Calculated properties

compound  symmetry  system  functional  remark  mean atomic volume [Å³ per atom]  measured
LaRu3SiSb  P-6m2  -0.8% uniaxial strain along [1-100]  PBEsol  -  18.0  -
AuGaSSe  P3m1  -  PBE+D3(BJ)  doubtful  23.9  -
SiSn  P6₃mc  -  SevenNet-0 (machine-learned potential)  -  27.7  -
AgCuSn  I4/mmm  -1.2% [110] uniaxial strain  PBE  -  19.0  -
LiBaH₃  Pm3̄m  -  PBE+D3  -  12.5  -
Ti3Ni3Al2  Pm  -  MEAM (force field)  -  13.8  -
Ni₄SiGe₃  Pm  -  r2SCAN  -  12.9  -
CuCr₂S₂Te₂  Cm  under biaxial strain of -1.5% in the (100) plane  PBEsol  -  19.4  -
Rb₂CuSbCl₆  P3̄m1  -  MACE-MPA-0 (machine-learned potential)  -  30.0  -
YHF  F-43m  at 12 GPa  LDA  -  11.2  -
eta-AuSn₄  Ccce  under biaxial strain of -2.25% in the (001) plane  PBEsol  -  24.2  unstrained AuSn4 (Aea2): volume = 24.84 Å³/atom (diffraction)
CdMg₄STe₄  Imm2  -  MACE-MPA-0+D3(BJ) (machine-learned potential)  -  31.2  -
InScN₂  P3m1  -  MACE-MPA-0 (machine-learned potential)  -  15.2  -
CO₂  C2/c  -  PET-OMAD-S (machine-learned potential)  -  7.7  CO2 (Pa-3): volume = 14.82 Å³/atom (150 K, diffraction)
Sn₂GeSi  P4̄m2  under biaxial strain of -1% in the (001) plane  PBE+D3(BJ)  -  27.9  -
V4Ir7Si6  Im-3m  -  PBE  -  14.3  -
NiSi₂  Fm3̄m  -  PET-OMAD-S (machine-learned potential)  -  13.1  volume = 13.17 Å³/atom (diffraction)
α-cristobalite SiO2  P41212  -  PBE+D3  -  13.9  volume = 14.35 Å³/atom (diffraction)
LiNi₆P₄  P6̄m2  -  r2SCAN  -  11.5  -
TiNbCN  P4/mmm  -  WC  -  10.4  -
LaBiAl₂O₆  Fm3̄m  -  r2SCAN  -  10.7  -
chalcopyrite CdSiAs2  I-42d  +4.5% biaxial strain in the (001) plane  PBE  -  25.5  -
MgFeGa₄O₈  F4̄3m  external pressure of 9 GPa  PBEsol  -  10.0  -
TaW₃  Ama2  +0.75% [001] uniaxial strain  PBE  -  16.9  -
Ge₅Si₇  P3m1  under biaxial strain of -1% in the (101̄0) plane  Tersoff (force field)  -  20.8  -
ThHg₂  P6₃/mmc  under biaxial strain of -1.2% in the (101̄0) plane  PBEsol  -  24.6  unstrained ThHg2 (P63/mmc): volume = 24.96 Å³/atom (diffraction)
TaInSe₂  P6̄m2  -  PBE  -  25.0  -
BaSrHf₂O₆  P4/mmm  external pressure of 6 GPa  r2SCAN  -  13.7  -
rock salt LaSb  Fm3̄m  under biaxial strain of -2% in the (001) plane  PBEsol  -  32.3  unstrained LaSb (Fm-3m): volume = 33.93 Å³/atom (diffraction)
B1 YP  -  -  r2SCAN  -  22.9  volume = 22.57 Å³/atom (diffraction)
RuNi₃Ge₂Si₂  Pm  -  PBEsol  -  12.8  -
TaVF  Cm  under biaxial strain of +2% in the (001) plane  PET-OMAD-S (machine-learned potential)  -  13.7  -